HSEsol run on In2Te3 (Cc) finished: cell volume per atom = 35 Å³/atom; vs lab value: In2Te3 (F-43m): volume = 35.18 Å³/atom (diffraction)
PBE run on Cu3VSe4 (P-43m) finished: cell volume per atom = 22 Å³/atom